Relaxed structures from a DFT study of C on S's site in CdS (P63mc)

They can include metastable forms and reference structures, such as a clean host or a free molecule. Learned potentials proposed many of the starting structures, and made any amorphous part.

A periodic cell (CCd24S23, charge +2), relaxed in r2SCAN+rVV10 with forces of up to 0.12 eV/Å left:
48
Lattice="8.2872 0 -6.7361 -4.1436 7.1769 -6.7361 4.1436 7.1769 6.7361" pbc="T T T"
Cd 4.241 4.823 -10.086
Cd 1.84 8.225 -9.962
C 4.966 9.449 -9.88
S 5.453 8.698 -8.498
S 4.079 4.832 -7.574
S 2.084 8.4 -7.52
Cd 2.008 6.023 -6.681
Cd 6.182 5.566 -6.572
Cd 4.072 9.782 -6.637
Cd -2.106 8.37 -4.62
S -2.039 5.866 -4.411
S 4.205 2.466 -4.197
S 2.151 5.968 -4.179
S 4.235 9.477 -4.182
S 0.125 9.563 -4.245
S 8.281 9.566 -4.154
S 6.301 13.159 -4.184
S 6.408 5.856 -4.132
Cd 0.035 4.831 -3.489
Cd 2.15 1.217 -3.374
Cd 2.117 8.348 -3.353
Cd 4.235 11.871 -3.394
Cd 4.23 4.853 -3.31
Cd 10.291 8.242 -3.338
Cd 6.276 8.263 -3.331
Cd 8.299 4.356 -3.215
S 0.012 4.892 -0.913
S -0.142 11.941 -0.92
S 4.188 11.904 -0.855
S 4.111 4.912 -0.798
S 2.068 8.355 -0.808
S 6.175 8.414 -0.804
S 10.329 8.409 -0.771
S 2.171 1.192 -0.723
Cd 0.033 2.431 -0.667
S 8.179 4.958 -0.722
Cd 2.033 12.998 -0.232
Cd 4.286 2.568 -0.02
Cd 10.312 6.003 0.035
Cd 8.223 9.6 -0.011
Cd 2.039 6.006 0.131
Cd 4.132 9.563 0.107
Cd 0.302 9.772 0.14
Cd 6.134 6.088 0.163
S 1.949 5.853 2.622
S 6.269 5.975 2.684
S 4.128 9.511 2.673
Cd 4.117 4.761 3.268

A periodic cell (CCd24S23, charge -2), relaxed in HSE06:
48
Lattice="8.2872 0 -6.7361 -4.1436 7.1769 -6.7361 4.1436 7.1769 6.7361" pbc="T T T"
Cd 5.897 8.556 -10.213
Cd 4.159 4.831 -10.138
S 4.143 4.769 -7.578
S 6.208 8.348 -7.579
S 2.047 8.37 -7.587
Cd 2.074 5.996 -6.766
Cd 4.13 9.555 -6.766
Cd 8.254 9.558 -6.764
Cd -2.09 6.018 -6.728
Cd 6.242 5.967 -6.726
Cd -0.029 9.528 -6.728
Cd 8.286 2.398 -6.331
S 4.166 2.361 -4.196
C 8.292 2.394 -4.189
S -2.048 6.02 -4.198
S 2.097 5.97 -4.214
S 6.262 5.969 -4.186
S -0.021 9.545 -4.187
S 4.152 9.569 -4.196
S 8.303 9.592 -4.212
S 6.212 13.194 -4.184
Cd 6.54 1.385 -3.492
Cd 8.312 4.415 -3.478
Cd 2.091 1.208 -3.363
Cd -0.006 4.799 -3.373
Cd 4.189 4.757 -3.402
Cd 2.056 8.376 -3.394
Cd 6.24 8.352 -3.396
Cd 4.161 11.982 -3.393
S -0.009 4.733 -0.853
S 2.02 1.214 -0.846
S 4.125 4.771 -0.841
S 8.292 4.782 -0.843
S 2.063 8.356 -0.841
S 6.216 8.366 -0.841
S 10.393 8.387 -0.842
S -0.009 11.963 -0.843
S 4.126 11.961 -0.84
Cd 2.028 5.945 0.009
Cd 6.222 5.948 -0.026
Cd 10.335 6.002 0.009
Cd 8.319 9.541 0.008
Cd 4.136 9.56 -0.021
S 2.04 5.987 2.54
S 6.203 5.979 2.525
S 4.151 9.575 2.508
Cd 4.109 4.77 3.331
Cd 2.085 8.363 3.377

A periodic cell (CCd24S23, charge -1, net moment 1 μB), relaxed in HSE06:
48
Lattice="8.2872 0 -6.7361 -4.1436 7.1769 -6.7361 4.1436 7.1769 6.7361" pbc="T T T"
Cd 5.851 8.371 -10.263
Cd 2.427 8.543 -10.025
S 4.139 4.762 -7.591
S 6.17 8.376 -7.647
S 2.082 8.385 -7.496
Cd 6.211 5.999 -6.771
Cd 8.243 9.547 -6.783
Cd 4.214 2.373 -6.71
Cd 2.084 5.972 -6.741
Cd -0.027 9.554 -6.717
Cd 4.164 9.599 -6.694
Cd 8.397 2.428 -6.418
S 4.277 2.363 -4.167
C 8.292 2.424 -4.228
S -2.066 5.94 -4.224
S 2.073 5.977 -4.198
S 6.189 6.01 -4.223
S -0.131 9.525 -4.178
S 8.304 9.545 -4.224
S 4.13 9.601 -4.153
S 6.248 13.257 -4.19
Cd 8.143 4.499 -3.53
Cd 2.149 1.204 -3.397
Cd 0.006 4.758 -3.36
Cd 4.151 4.769 -3.382
Cd 2.001 8.393 -3.398
Cd 6.224 8.381 -3.357
Cd 8.273 11.945 -3.412
Cd 4.183 12.029 -3.386
S 2.065 1.196 -0.861
S 8.293 4.78 -0.895
S -0.01 4.766 -0.834
S 4.128 4.782 -0.828
S 2.062 8.367 -0.846
S 6.252 8.374 -0.813
S 10.467 8.42 -0.794
S -0.018 11.956 -0.844
S 4.148 11.961 -0.842
Cd 6.233 5.949 -0.026
Cd 2.039 5.973 0.022
Cd 10.336 6.01 -0.013
Cd 4.145 9.559 -0.027
Cd 2.06 13.163 -0.027
S 6.196 5.966 2.525
S 4.174 9.539 2.513
S 1.982 5.94 2.56
Cd 4.089 4.763 3.334
Cd 2.1 8.337 3.396

A periodic cell (CCd24S23, charge +2, net moment 2 μB), relaxed in HSE06:
48
Lattice="8.2872 0 -6.7361 -4.1436 7.1769 -6.7361 4.1436 7.1769 6.7361" pbc="T T T"
Cd 4.183 4.763 -10.027
S 2.173 8.383 -7.94
S 4.178 4.825 -7.524
S 6.295 8.398 -7.54
Cd 0.213 9.576 -6.891
Cd 2.087 6.084 -6.844
Cd 4.122 9.49 -6.835
Cd 3.847 2.523 -6.653
Cd -2.048 5.963 -6.688
Cd 6.251 5.984 -6.729
Cd 8.351 9.561 -6.588
Cd 6.204 12.842 -6.625
C 6.936 1.629 -5.961
S 2.093 6.088 -4.283
S 0.093 9.622 -4.311
S 4.151 9.609 -4.305
S 4.049 2.487 -4.162
S -2.045 5.951 -4.157
S 6.179 6.033 -4.211
S 8.333 9.525 -4.06
S 6.231 13.029 -4.148
Cd 6.165 1.17 -3.811
Cd 0.113 4.827 -3.399
Cd 2.154 8.432 -3.351
Cd 6.147 8.438 -3.363
Cd 2.107 1.166 -3.293
Cd 4.097 4.87 -3.337
Cd 0.075 11.931 -3.289
Cd 4.127 11.931 -3.295
Cd 8.283 5.386 -3.186
Cd -1.488 8.134 -3.194
S 2.22 1.176 -0.764
S 4.156 4.818 -0.817
S 8.223 4.751 -0.826
S 0.101 4.929 -0.831
S 2.089 8.432 -0.82
S 6.118 8.352 -0.832
S 0.045 11.921 -0.775
S 4.165 11.962 -0.775
S 10.118 8.231 -0.509
Cd 0.392 2.63 -0.07
Cd 6.194 6.002 0.08
Cd 2.175 6.089 0.054
Cd 4.124 9.596 0.099
S 2.164 6.022 2.613
S 6.239 5.988 2.594
S 4.192 9.588 2.653
Cd 2.158 8.423 3.442

A periodic cell (CCd24S23, charge +2), relaxed in HSE06 with forces of up to 0.24 eV/Å left:
48
Lattice="8.2872 0 -6.7361 -4.1436 7.1769 -6.7361 4.1436 7.1769 6.7361" pbc="T T T"
Cd 4.189 4.742 -10.02
S 2.178 8.383 -7.966
S 4.195 4.801 -7.513
S 6.296 8.405 -7.535
Cd 2.1 6.097 -6.859
Cd 0.229 9.571 -6.896
Cd 4.113 9.48 -6.841
Cd -2.041 5.976 -6.699
Cd 6.267 5.985 -6.739
Cd 3.789 2.533 -6.572
Cd 8.356 9.576 -6.598
Cd 6.174 12.777 -6.536
C 6.972 1.634 -5.972
S 2.092 6.097 -4.302
S 0.085 9.624 -4.315
S 4.143 9.593 -4.313
S -2.063 5.956 -4.166
S 6.173 6.022 -4.216
S 4.029 2.494 -4.114
S 8.345 9.515 -4.068
S 6.212 13 -4.086
Cd 6.171 1.169 -3.848
Cd 0.108 4.836 -3.421
Cd 2.14 8.431 -3.354
Cd 6.156 8.438 -3.385
Cd 2.086 1.153 -3.297
Cd 4.081 4.887 -3.322
Cd 0.058 11.931 -3.291
Cd 4.099 11.901 -3.281
Cd 8.288 5.388 -3.199
Cd -1.499 8.135 -3.194
S 0.121 4.957 -0.866
S 2.245 1.184 -0.782
S 8.227 4.746 -0.832
S 4.164 4.822 -0.805
S 6.136 8.347 -0.849
S 2.095 8.443 -0.825
S 0.027 11.953 -0.769
S 4.172 11.965 -0.766
S 10.153 8.239 -0.503
Cd 0.392 2.639 -0.115
Cd 6.202 5.998 0.079
Cd 2.181 6.098 0.054
Cd 4.134 9.598 0.088
S 2.168 6.04 2.611
S 6.231 5.975 2.591
S 4.189 9.595 2.639
Cd 2.174 8.433 3.486

A periodic cell (CCd24S23, charge +1, net moment 1 μB), relaxed in HSE06:
48
Lattice="8.2872 0 -6.7361 -4.1436 7.1769 -6.7361 4.1436 7.1769 6.7361" pbc="T T T"
Cd 2.526 8.561 -9.961
C 4.708 9.3 -9.845
S 5.514 8.809 -8.374
S 4.074 4.765 -7.619
S 2 8.37 -7.48
Cd 2.024 5.998 -6.718
Cd 4.106 2.416 -6.642
Cd 6.136 5.599 -6.602
Cd 3.99 9.671 -6.577
Cd -2.147 8.39 -4.471
S -2.047 5.857 -4.369
S 8.252 9.536 -4.281
S 6.391 5.864 -4.153
S 2.158 5.958 -4.193
S 0.103 9.574 -4.241
S 4.393 2.372 -4.118
S 4.233 9.542 -4.104
S 6.295 13.319 -4.124
Cd 0.041 4.805 -3.513
Cd 4.231 4.786 -3.358
Cd 10.289 8.263 -3.445
Cd 2.117 8.354 -3.374
Cd 4.262 11.983 -3.388
Cd 8.303 11.962 -3.444
Cd 2.285 1.202 -3.348
Cd 6.276 8.273 -3.305
Cd 8.337 4.355 -3.156
S -0.031 4.863 -0.932
S 10.267 8.377 -0.882
S -0.134 12.011 -0.904
Cd -0.035 2.398 -0.758
S 4.11 4.907 -0.828
S 2.022 8.36 -0.817
S 6.2 8.412 -0.776
S 4.17 11.892 -0.845
S 2.109 1.199 -0.69
S 8.193 4.897 -0.661
Cd 2.046 13.007 -0.167
Cd 4.235 2.561 -0.017
Cd 0.102 9.723 -0.043
Cd 2.019 5.982 0.071
Cd 10.289 6.025 0.106
Cd 6.15 6.067 0.136
Cd 4.11 9.538 0.083
S 1.945 5.848 2.571
S 6.248 5.979 2.666
S 4.204 9.479 2.659
Cd 4.097 4.769 3.289

A periodic cell (CCd24S23, charge +3, net moment 1 μB), relaxed in DD-RSH-CAM with forces of up to 0.26 eV/Å left:
48
Lattice="8.2872 0 -6.7361 -4.1436 7.1769 -6.7361 4.1436 7.1769 6.7361" pbc="T T T"
Cd 4.192 4.787 -10.071
Cd 1.683 8.12 -10.017
C 5.073 9.54 -9.808
S 5.498 8.804 -8.477
S 4.092 4.824 -7.563
S 2.089 8.346 -7.597
Cd 2.013 5.988 -6.672
Cd 6.199 5.46 -6.532
Cd 3.815 9.838 -6.546
Cd -1.907 8.331 -4.572
S -2.095 5.875 -4.399
S 0.192 9.619 -4.333
S 4.142 2.463 -4.188
S 2.125 5.976 -4.178
S 4.216 9.469 -4.159
S 6.258 13.093 -4.208
S 6.383 5.823 -4.116
S 8.276 9.55 -4.142
Cd 0.007 4.841 -3.51
Cd 2.116 1.211 -3.344
Cd 4.192 4.848 -3.301
Cd 6.271 8.246 -3.33
Cd 2.106 8.336 -3.322
Cd 10.284 8.26 -3.329
Cd 4.219 11.848 -3.334
Cd 8.417 4.563 -3.224
S 0.009 4.89 -0.935
S -0.123 11.918 -0.93
Cd -0.02 2.439 -0.794
S 4.153 4.907 -0.799
S 2.084 8.36 -0.796
S 6.177 8.42 -0.813
S 10.302 8.387 -0.777
S 4.167 11.903 -0.813
S 8.198 4.919 -0.736
S 2.114 1.204 -0.641
Cd 2.016 12.998 -0.222
Cd 4.287 2.537 -0.126
Cd 10.337 5.986 0.019
Cd 8.214 9.599 -0.007
Cd 2.061 5.989 0.065
Cd 6.165 6.116 0.145
Cd 4.143 9.552 0.119
Cd 0.37 9.796 0.185
S 2.046 5.894 2.565
S 6.309 5.993 2.663
S 4.118 9.521 2.69
Cd 4.183 4.793 3.267

A periodic cell (CCd24S23, charge +2), relaxed in DD-RSH-CAM with forces of up to 0.10 eV/Å left:
48
Lattice="8.2872 0 -6.7361 -4.1436 7.1769 -6.7361 4.1436 7.1769 6.7361" pbc="T T T"
Cd 4.206 4.707 -10.027
S 2.155 8.375 -7.987
S 4.22 4.805 -7.52
S 6.302 8.44 -7.541
Cd 2.106 6.084 -6.901
Cd 4.09 9.46 -6.853
Cd -2.07 6.007 -6.698
Cd 6.28 6.025 -6.744
Cd 3.749 2.585 -6.534
Cd 6.144 12.673 -6.499
C 6.956 1.631 -5.991
S 2.116 6.08 -4.335
S 0.097 9.618 -4.326
S 4.157 9.596 -4.322
S -2.068 5.966 -4.165
S 6.19 6.028 -4.223
S 4.046 2.482 -4.094
S 8.378 9.486 -4.073
S 6.211 12.954 -4.062
Cd 6.19 1.128 -3.885
Cd 0.115 4.843 -3.471
Cd 2.154 8.413 -3.385
Cd 6.173 8.447 -3.393
Cd 2.085 1.164 -3.263
Cd 4.101 4.887 -3.323
Cd 0.052 11.921 -3.29
Cd 4.075 11.89 -3.253
Cd 8.304 5.397 -3.201
Cd -1.497 8.144 -3.196
Cd 10.479 8.428 -3.152
S 0.132 5.033 -0.909
S 2.11 8.442 -0.858
S 8.201 4.725 -0.847
S 4.175 4.835 -0.808
S 6.154 8.361 -0.844
S 0.018 11.945 -0.767
S 2.176 1.226 -0.745
S 4.147 11.965 -0.74
S 10.169 8.142 -0.471
Cd 4.343 2.397 -0.179
Cd 0.314 2.733 -0.141
Cd 6.213 6.011 0.097
Cd 2.203 6.116 0.064
Cd 0.106 9.572 0.135
Cd 4.128 9.585 0.098
S 6.228 5.987 2.61
S 2.177 6.052 2.614
S 4.185 9.588 2.65

A periodic cell (CCd24S23, charge +1, net moment 3 μB), relaxed in DD-RSH-CAM:
48
Lattice="8.2872 0 -6.7361 -4.1436 7.1769 -6.7361 4.1436 7.1769 6.7361" pbc="T T T"
S 4.122 4.774 -7.578
S 2.095 8.372 -7.611
S 6.184 8.391 -7.611
Cd 6.181 5.989 -6.787
Cd 6.216 13.121 -6.781
Cd 2.061 5.978 -6.74
Cd 4.134 9.563 -6.696
Cd 8.278 9.552 -6.74
S 4.175 2.407 -4.194
C 8.287 2.386 -4.225
S -2.094 5.988 -4.19
S 2.047 6.001 -4.202
S 6.213 5.956 -4.241
S 8.29 9.537 -4.201
S -0.025 9.591 -4.236
S 4.144 9.573 -4.182
S 6.245 13.173 -4.236
Cd 2.083 1.206 -3.354
Cd 6.201 1.173 -3.389
Cd -0.003 4.782 -3.353
Cd 4.12 4.814 -3.379
Cd 8.283 4.835 -3.387
Cd -2.033 8.362 -3.388
Cd 2.052 8.389 -3.365
Cd 6.214 8.353 -3.366
Cd 8.278 11.923 -3.373
Cd 0.052 11.972 -3.369
Cd 4.17 11.975 -3.361
S 8.279 4.75 -0.874
S 2.074 1.187 -0.791
S -0.004 4.778 -0.79
S 4.145 4.795 -0.846
S 2.064 8.373 -0.832
S 6.204 8.361 -0.833
S 10.347 8.368 -0.796
S 0.007 11.938 -0.839
S 4.143 11.955 -0.829
Cd -0.006 2.382 -0.064
Cd 4.168 2.406 -0.047
Cd 2.088 5.99 -0.006
Cd 6.219 5.975 -0.007
Cd 4.138 9.562 0.004
Cd 8.254 9.569 0
Cd 2.072 13.126 0.005
S 2.089 5.945 2.537
S 6.252 5.999 2.531
S 4.146 9.567 2.554
Cd 2.079 8.358 3.378

A periodic cell (CCd24S23, net moment 2 μB), relaxed in DD-RSH-CAM:
48
Lattice="8.2872 0 -6.7361 -4.1436 7.1769 -6.7361 4.1436 7.1769 6.7361" pbc="T T T"
S 6.182 8.37 -7.742
S 4.139 4.779 -7.598
S 2.127 8.387 -7.59
Cd 2.075 5.981 -6.757
Cd 6.215 6.003 -6.803
Cd 8.236 9.529 -6.791
Cd 4.172 2.397 -6.737
Cd 4.197 9.566 -6.705
Cd 8.402 2.278 -6.543
S 4.169 2.434 -4.191
C 8.315 2.442 -4.192
S -2.055 5.948 -4.201
S 2.016 5.999 -4.208
S 6.195 6.005 -4.246
S -0.027 9.582 -4.229
S 4.152 9.597 -4.175
S 8.294 9.556 -4.23
S 6.258 13.301 -4.203
Cd -2.214 8.414 -3.632
Cd 2.094 1.202 -3.37
Cd 6.33 1.394 -3.381
Cd 8.117 4.569 -3.384
Cd 4.112 4.85 -3.394
Cd 2.047 8.395 -3.368
Cd 6.23 8.376 -3.356
Cd 4.197 12.026 -3.399
Cd 8.267 11.96 -3.409
Cd -0.002 4.74 -3.296
Cd 10.348 8.322 -3.348
S 4.168 11.933 -0.857
S 2.133 1.152 -0.826
S 4.122 4.806 -0.845
S 8.282 4.776 -0.835
S 2.06 8.346 -0.824
S 6.238 8.367 -0.818
S 10.426 8.403 -0.786
S -0.008 11.944 -0.834
S -0.003 4.677 -0.743
Cd 4.194 2.408 -0.035
Cd 6.21 5.969 0.001
Cd 10.352 5.988 -0.019
Cd 4.142 9.546 -0.001
Cd 2.093 13.094 -0.007
Cd 2.04 5.96 0.054
S 6.211 5.982 2.544
S 4.136 9.537 2.547
S 1.956 5.899 2.596
Cd 4.11 4.797 3.356

A periodic cell (CCd24S23, charge -2), relaxed in DD-RSH-CAM:
48
Lattice="8.2872 0 -6.7361 -4.1436 7.1769 -6.7361 4.1436 7.1769 6.7361" pbc="T T T"
Cd 5.901 8.553 -10.212
Cd 4.16 4.832 -10.138
S 4.143 4.769 -7.578
S 6.209 8.346 -7.578
S 2.045 8.37 -7.586
Cd 2.074 5.995 -6.767
Cd 4.131 9.555 -6.768
Cd 8.255 9.558 -6.764
Cd -2.091 6.019 -6.728
Cd 6.242 5.965 -6.726
Cd -0.031 9.529 -6.729
Cd 8.286 2.398 -6.335
S 4.164 2.359 -4.196
C 8.292 2.394 -4.188
S -2.046 6.02 -4.198
S 2.098 5.969 -4.214
S 6.263 5.971 -4.185
S -0.021 9.544 -4.186
S 4.152 9.569 -4.197
S 8.304 9.593 -4.212
S 6.211 13.194 -4.183
Cd 6.536 1.383 -3.49
Cd 8.311 4.42 -3.476
Cd 2.089 1.208 -3.364
Cd -0.005 4.798 -3.373
Cd 4.19 4.756 -3.402
Cd 2.057 8.374 -3.394
Cd 6.241 8.353 -3.396
Cd 4.16 11.982 -3.393
S -0.009 4.731 -0.854
S 2.019 1.215 -0.847
S 4.125 4.772 -0.84
S 8.293 4.784 -0.841
S 2.063 8.355 -0.841
S 6.217 8.367 -0.841
S 10.395 8.387 -0.842
S -0.008 11.963 -0.843
S 4.125 11.961 -0.839
Cd 2.028 5.945 0.009
Cd 6.221 5.949 -0.026
Cd 10.337 6.003 0.009
Cd 8.32 9.542 0.008
Cd 4.136 9.561 -0.022
S 2.039 5.988 2.541
S 6.201 5.979 2.525
S 4.151 9.575 2.507
Cd 4.107 4.77 3.331
Cd 2.085 8.365 3.377

A periodic cell (CCd24S23, charge -1, net moment 1 μB), relaxed in DD-RSH-CAM with forces of up to 0.10 eV/Å left:
48
Lattice="8.2872 0 -6.7361 -4.1436 7.1769 -6.7361 4.1436 7.1769 6.7361" pbc="T T T"
Cd 5.854 8.365 -10.263
Cd 2.424 8.541 -10.018
S 4.138 4.761 -7.591
S 6.169 8.376 -7.649
S 2.082 8.385 -7.489
Cd 6.209 5.999 -6.773
Cd 8.243 9.546 -6.785
Cd 4.215 2.373 -6.71
Cd 2.084 5.971 -6.741
Cd -0.028 9.555 -6.715
Cd 4.165 9.6 -6.693
Cd 8.403 2.431 -6.426
S 4.281 2.362 -4.166
C 8.291 2.425 -4.229
S -2.065 5.935 -4.225
S 2.073 5.977 -4.198
S 6.184 6.013 -4.225
S -0.135 9.523 -4.176
S 8.304 9.544 -4.225
S 4.13 9.601 -4.151
S 6.248 13.26 -4.19
Cd 8.139 4.507 -3.529
Cd 2.149 1.204 -3.4
Cd 0.007 4.756 -3.361
Cd 4.149 4.768 -3.382
Cd 2 8.393 -3.398
Cd 6.224 8.383 -3.356
Cd 8.272 11.944 -3.413
Cd 4.183 12.031 -3.386
S 2.068 1.195 -0.863
S 8.294 4.78 -0.896
S -0.01 4.768 -0.834
S 4.128 4.782 -0.827
S 2.062 8.367 -0.847
S 6.253 8.374 -0.812
S 10.47 8.422 -0.793
S -0.018 11.955 -0.844
S 4.148 11.961 -0.842
Cd 6.233 5.949 -0.026
Cd 2.04 5.974 0.023
Cd 10.337 6.011 -0.014
Cd 4.144 9.559 -0.028
Cd 2.06 13.162 -0.028
S 6.195 5.965 2.525
S 4.173 9.538 2.512
S 1.98 5.939 2.561
Cd 4.088 4.762 3.334
Cd 2.1 8.337 3.396

A periodic cell (CCd24S23, charge +2, net moment 2 μB), relaxed in DD-RSH-CAM with forces of up to 0.14 eV/Å left:
48
Lattice="8.2872 0 -6.7361 -4.1436 7.1769 -6.7361 4.1436 7.1769 6.7361" pbc="T T T"
Cd 4.183 4.76 -10.027
S 2.176 8.383 -7.94
S 4.178 4.824 -7.523
S 6.295 8.402 -7.539
Cd 0.214 9.575 -6.893
Cd 2.088 6.085 -6.845
Cd 4.123 9.49 -6.833
Cd 3.851 2.519 -6.654
Cd -2.048 5.96 -6.688
Cd 6.249 5.987 -6.73
Cd 8.35 9.562 -6.585
Cd 6.203 12.847 -6.625
C 6.935 1.629 -5.962
S 2.091 6.091 -4.284
S 0.092 9.622 -4.315
S 4.151 9.613 -4.306
S 4.05 2.488 -4.161
S -2.047 5.951 -4.156
S 6.178 6.032 -4.211
S 8.336 9.52 -4.056
S 6.232 13.029 -4.146
Cd 6.159 1.167 -3.806
Cd 0.112 4.826 -3.402
Cd 2.154 8.435 -3.352
Cd 6.146 8.438 -3.365
Cd 2.109 1.165 -3.293
Cd 4.096 4.872 -3.337
Cd 0.074 11.93 -3.29
Cd 4.127 11.932 -3.293
Cd 8.283 5.379 -3.188
Cd -1.494 8.138 -3.195
S 2.223 1.173 -0.762
S 8.223 4.748 -0.826
S 4.155 4.818 -0.816
S 0.1 4.935 -0.834
S 2.087 8.433 -0.821
S 6.118 8.351 -0.834
S 0.044 11.921 -0.775
S 4.166 11.96 -0.773
S 10.12 8.232 -0.512
Cd 0.396 2.633 -0.08
Cd 6.196 6.001 0.08
Cd 2.175 6.091 0.055
Cd 4.124 9.594 0.1
S 2.164 6.023 2.615
S 6.239 5.987 2.594
S 4.194 9.586 2.654
Cd 2.162 8.423 3.451

A periodic cell (CCd24S23, charge +2), relaxed in DD-RSH-CAM with forces of up to 0.20 eV/Å left:
48
Lattice="8.2872 0 -6.7361 -4.1436 7.1769 -6.7361 4.1436 7.1769 6.7361" pbc="T T T"
Cd 4.187 4.739 -10.02
S 2.181 8.382 -7.96
S 4.192 4.8 -7.513
S 6.295 8.408 -7.534
Cd 2.1 6.094 -6.858
Cd 0.228 9.571 -6.897
Cd 4.115 9.483 -6.836
Cd -2.044 5.968 -6.698
Cd 6.26 5.989 -6.74
Cd 3.807 2.522 -6.586
Cd 8.355 9.576 -6.592
Cd 6.174 12.797 -6.55
C 6.975 1.635 -5.969
S 2.09 6.101 -4.301
S 0.082 9.625 -4.318
S 4.145 9.596 -4.31
S -2.067 5.956 -4.165
S 6.172 6.021 -4.217
S 4.034 2.496 -4.119
S 8.348 9.509 -4.062
S 6.215 13.002 -4.092
Cd 6.16 1.162 -3.832
Cd 0.105 4.838 -3.424
Cd 2.139 8.437 -3.355
Cd 6.155 8.436 -3.383
Cd 2.092 1.152 -3.299
Cd 4.08 4.89 -3.325
Cd 0.058 11.931 -3.291
Cd 4.102 11.905 -3.279
Cd 8.286 5.377 -3.202
Cd -1.508 8.14 -3.196
S 0.116 4.964 -0.868
S 2.246 1.175 -0.781
S 8.226 4.744 -0.834
S 4.159 4.82 -0.806
S 6.134 8.344 -0.846
S 2.093 8.446 -0.825
S 0.025 11.949 -0.769
S 4.173 11.962 -0.763
S 10.159 8.242 -0.504
Cd 0.404 2.647 -0.129
Cd 6.201 5.995 0.077
Cd 2.179 6.102 0.055
Cd 4.135 9.594 0.092
S 2.167 6.039 2.613
S 6.232 5.974 2.59
S 4.192 9.594 2.644
Cd 2.178 8.431 3.497

A periodic cell (CCd24S23, charge +1, net moment 1 μB), relaxed in DD-RSH-CAM:
48
Lattice="8.2872 0 -6.7361 -4.1436 7.1769 -6.7361 4.1436 7.1769 6.7361" pbc="T T T"
Cd 2.615 8.551 -9.876
C 4.846 9.266 -9.663
S 5.559 8.811 -8.126
S 4.087 4.754 -7.648
S 1.996 8.394 -7.427
Cd 8.018 9.588 -7.057
Cd 2.071 5.997 -6.718
Cd 4.102 2.412 -6.632
Cd 6.142 5.639 -6.626
Cd 3.901 9.741 -6.452
S 8.193 9.519 -4.455
S -2.048 5.841 -4.368
S 6.427 5.838 -4.158
S 2.203 5.952 -4.191
Cd -1.991 8.339 -4.247
S 0.178 9.6 -4.232
S 4.459 2.348 -4.117
S 6.338 13.361 -4.126
S 4.25 9.573 -4.009
Cd 0.068 4.796 -3.571
Cd 10.209 8.252 -3.574
Cd 8.288 11.882 -3.49
Cd 4.269 4.757 -3.354
Cd 2.324 1.211 -3.342
Cd 2.159 8.332 -3.313
Cd 6.315 8.259 -3.31
Cd 4.297 12.037 -3.349
Cd 8.383 4.345 -3.104
Cd -0.084 2.385 -0.953
S -0.051 4.866 -0.987
S 10.203 8.377 -0.992
S -0.14 12.019 -0.906
S 4.112 4.903 -0.826
S 1.927 8.388 -0.781
S 6.167 8.444 -0.773
S 4.174 11.93 -0.809
S 2.075 1.207 -0.718
S 8.199 4.916 -0.628
Cd 2.025 13.03 -0.169
Cd 4.157 2.543 -0.025
Cd 1.993 5.977 0.01
Cd 6.136 6.099 0.127
Cd 10.316 6.078 0.09
Cd 4.044 9.555 0.056
S 1.942 5.802 2.524
S 6.276 5.992 2.654
S 4.198 9.454 2.665
Cd 4.122 4.818 3.299

A periodic cell (CCd24S23, charge +3, atomic moments summing to 0.6 μB), relaxed in r2SCAN+rVV10:
48
Lattice="8.2872 0 -6.7361 -4.1436 7.1769 -6.7361 4.1436 7.1769 6.7361" pbc="T T T"
Cd 4.128 4.771 -10.023
S 6.205 8.456 -7.555
S 4.204 4.727 -7.535
S 2.079 8.339 -7.541
Cd 6.188 6.051 -6.756
Cd 4.448 2.349 -6.729
Cd 2.151 5.943 -6.724
Cd 4.093 9.54 -6.691
Cd 0.025 9.58 -6.72
C 6.724 1.937 -6.458
Cd 6.191 12.655 -6.49
S 7.577 1.94 -5.117
S -2.223 6.029 -4.296
S 4.024 2.467 -4.234
S 6.142 5.987 -4.234
S 2.108 6.092 -4.208
S 0.049 9.581 -4.191
S 4.166 9.569 -4.178
S 8.213 9.591 -4.208
S 6.163 13.123 -4.086
Cd -0.04 5.006 -3.606
Cd 0.017 11.952 -3.367
Cd 4.076 4.809 -3.33
Cd 8.263 5.292 -3.262
Cd 2.125 8.433 -3.254
Cd 6.179 8.353 -3.306
Cd 5.799 1.102 -3.216
Cd -1.707 8.17 -3.229
Cd 4.123 11.883 -3.225
Cd 0.084 2.539 -1.23
S -0.034 5.009 -1.037
S 2.152 1.199 -0.921
S 8.253 4.749 -0.86
S -0.003 11.997 -0.856
S 4.198 4.775 -0.827
S 6.461 8.376 -0.784
S 2.193 8.429 -0.697
S 4.175 11.945 -0.714
Cd 2.103 5.938 -0.15
Cd 2.074 13.19 -0.08
Cd 6.214 5.995 0.025
Cd 0.035 9.597 -0.03
Cd 4.377 9.557 0.026
S 2.102 5.901 2.428
S 6.248 5.88 2.535
Cd 2.045 8.366 2.597
S 4.172 9.617 2.708
Cd 6.286 8.228 3.279

A periodic cell (CCd24S23, charge -1, atomic moments summing to 0.6 μB), relaxed in r2SCAN+rVV10 with forces of up to 0.15 eV/Å left:
48
Lattice="8.2872 0 -6.7361 -4.1436 7.1769 -6.7361 4.1436 7.1769 6.7361" pbc="T T T"
Cd 2.401 8.372 -10.302
Cd 4.165 4.801 -10.12
Cd 5.882 8.58 -10.015
S 2.063 8.388 -7.669
S 4.146 4.767 -7.565
S 6.206 8.371 -7.489
Cd 2.088 6.023 -6.766
Cd 6.232 5.96 -6.713
Cd -2.096 6.06 -6.7
Cd -0.021 9.527 -6.748
Cd 4.101 9.578 -6.716
Cd 8.164 2.485 -6.41
S 4.236 2.319 -4.166
C 8.28 2.383 -4.212
S 6.323 5.899 -4.173
S 2.107 5.972 -4.215
S -2.091 6.105 -4.16
S -0.108 9.532 -4.191
S 4.128 9.555 -4.169
S 8.295 9.574 -4.196
S 6.202 13.103 -4.235
Cd 8.478 4.484 -3.564
Cd 4.199 4.742 -3.404
Cd -0.031 4.842 -3.396
Cd 6.23 8.309 -3.405
Cd 2.003 8.376 -3.388
Cd 4.127 11.968 -3.354
Cd 2.09 1.237 -3.324
S 8.298 4.75 -0.943
S 0 4.776 -0.862
S 6.215 8.371 -0.853
S 0.023 11.972 -0.862
S 1.946 1.283 -0.778
S 4.151 4.766 -0.847
S 2.071 8.378 -0.842
S 10.372 8.373 -0.833
S 4.118 12 -0.81
Cd 6.255 5.954 -0.056
Cd 2.074 5.97 -0.023
Cd 10.337 5.957 -0.049
Cd 8.299 9.54 0.026
Cd 0.004 9.588 -0.003
Cd 4.15 9.583 -0.022
S 2.119 6.022 2.516
S 6.228 6.016 2.505
S 4.162 9.606 2.517
Cd 4.174 4.767 3.316
Cd 2.098 8.4 3.381
